| Crystal | Symmetry | Case | Method | Remark | Result | experiment |
|---|---|---|---|---|---|---|
| VMo4Sn | Cmmm | at 3 GPa | TASK | - | calculated electronic band gap 0.00 eV | - |
| CsNa2NbSe4 | I-42m | - | HSE06 | - | average electron effective mass 0.91 m_e | - |
| V5Ru4Co | P4/mmm | (001) plane strained biaxially by -0.75% | r²SCAN | - | lattice parameter a 2.971 angstrom; lattice parameter c 14.89 angstrom; density ρ 9.066 g/cm^3; mean nearest-neighbour distance 2.558 angstrom; minimum distance from Co to its nearest neighbors 2.518 angstrom; distance from Co to its farthest first-shell neighbor 2.971 angstrom | - |
| SiSb4Se7 | P-3m1 | at the lattice parameters of SiBi4Se7 | LDA | - | calculated electronic band gap 0.00 eV | - |
| Co3AlNi4 | P2/m | - | PBEsol+DMFT | - | calculated electronic band gap 0.00 eV | - |
| PdPtNiGa | P4/nmm | - | HSE06 | - | electronic DOS in a window of about ±0.2 eV centered on the Fermi energy 0.397 states/eV per atom | - |
| Fe2PdNi5 | Pbam | (001) plane strained biaxially by +1% | MACE-MPA-0 (machine-learned potential) | - | strain-induced change in total energy 1.782 meV per atom; avg. in-plane stress (+ = tension) 2.357 GPa | - |
| KSnAs | P63mc | - | GW (G0W0@PBEsol) | - | calculated minimum direct band gap 0.525 eV | - |
| Fe6InSi | R-3m | - | PET-OMat-S (machine-learned potential) | - | frequency of the lowest Γ-point optical mode (negative values denote imaginary frequencies) 112.4 cm-1 | - |
| rubidium dibromoiodide | R-3m | - | HSE06 | doubtful | hole eff. mass (directional harmonic avg.) 2.111 m_e | - |
| CuSbAs2 | I-42d | (001) plane strained biaxially by +3% | WC | - | calculated electronic band gap 0.00 eV | - |
| La2Zn3Cd5 | C2 | - | r²SCAN | - | V/N 23.3 Å3/atom | - |
| lithium hexahydridoplatinate(IV) | Fm-3m | -2% uniaxial deformation along [110] | DD-RSH-CAM | - | calculated electronic band gap 4.42 eV | - |
| C6H8FNO2 | P41 | - | HSE06+D3 | - | V/N 8.3 Å3/atom | volume = 8.45 Å³/atom (150 K, diffraction) |
| Hf2MoSi2 | C2/m | - | PET-OMat-S (machine-learned potential) | - | frequency of the lowest Γ-point optical mode (negative values denote imaginary frequencies) 65.70 cm-1 | - |
| Ca4H6BrCl | C2/m | +3% uniaxial deformation along [010] | MS0 | - | hole eff. mass (directional harmonic avg.) 0.315 m_e | - |
| RuIr2Ge | Fm-3m | - | PBEsol | - | density ρ 16.19 g/cm^3; mean nearest-neighbour distance 2.649 angstrom; lattice parameter a 6.118 angstrom; mean bond length between the Ru site and its 8 nearest neighbours 2.649 angstrom | - |
| niobium carbide | Immm | - | PET-OMat-S (machine-learned potential) | - | K0 285 GPa | NbC (Fm-3m): bulk modulus = 281 GPa (powder, synchrotron X-ray diffraction in a diamond anvil cell to 38 GPa) |
| Zr3NiLiCuAl3 | P-62c | at 3 GPa | r²SCAN | - | V/N 16.2 Å3/atom | - |
| Ag | Fm-3m | -0.75% biaxial strain in the (111) plane | MACE-MPA-0 (machine-learned potential) | - | strain-induced change in total energy 0.979 meV per atom; avg. in-plane stress (+ = tension) -1.188 GPa | - |
| LuNb2Al4 | I4/mmm | (001) plane strained biaxially by +3% | AM05 | - | calculated electronic band gap 0.00 eV | - |
| Ti3Pt2NiSi3 | P3m1 | -2% uniaxial deformation along [11-20] | HSE06 | - | calculated minimum direct band gap 1.778 eV | - |
| Hf4NbFe5 | P4/mmm | FM state | LDA (VWN) | - | electronic DOS in a window of about ±0.4 eV centered on the Fermi energy 0.755 states/eV per atom; spin polarization near EF 16.48 %; largest atomic spin magnetic moment 0.504 Bohr magnetons | - |
| MnRh3Al2 | P4/mmm | - | MACE-MPA-0 (machine-learned potential) | not the ground state | elastic stiffness c44 114.5 GPa; Poisson's ratio (Hill) 0.286; polycrystalline P-wave velocity 6.193 km/s; polycrystalline transverse sound velocity 3.388 km/s; elastic-constant Debye temperature TD 469.7 K | - |
| ScBiO2 | R-3m | - | MACE-MPA-0 (machine-learned potential) | - | V/N 16.1 Å3/atom | - |
| Mn2Ta5 | I4/mmm | - | MACE-MPA-0 (machine-learned potential) | - | frequency of the lowest Γ-point optical mode (negative values denote imaginary frequencies) 45.63 cm-1 | - |
| Sc3CuZn2CdSi2 | Amm2 | - | BEEF-vdW | - | electronic DOS in a window of about ±0.2 eV centered on the Fermi energy 0.320 states/eV per atom | - |
| TaSe5 | Cmcm | at 3 GPa | r2SCAN+D3(BJ) | - | lattice parameter a 3.467 angstrom; cell parameter along the b axis 12.82 angstrom; lattice parameter c 12.32 angstrom; density ρ 6.985 g/cm^3; mean nearest-neighbour distance 2.512 angstrom; minimum distance from Se to its nearest neighbors 2.344 angstrom | - |
| Fe2RuNi2Cu | C2 | uud spin arrangement | HSE06 | - | electronic DOS in a window of about ±0.4 eV centered on the Fermi energy 0.380 states/eV per atom; spin polarization near EF -3.33 %; largest atomic spin magnetic moment 3.376 Bohr magnetons | - |
| YIn2Ga6 | P6/mmm | - | PBEsol | - | density ρ 6.766 g/cm^3; mean bond length between the In site and its 14 nearest neighbours 3.135 angstrom | - |
| ScSbSe3 | - | sheet, +0.8% biaxial strain in its plane | LDA | - | hole eff. mass (directional harmonic avg.) 0.387 m_e | - |
| ZrTi2Nb6 | C2/m | - | PBEsol | - | lattice parameter a 9.884 angstrom; cell parameter along the b axis 4.614 angstrom; lattice parameter c 7.188 angstrom; density ρ 7.752 g/cm^3; mean nearest-neighbour distance 2.770 angstrom; conventional unit-cell parameter β 103.4 ° | - |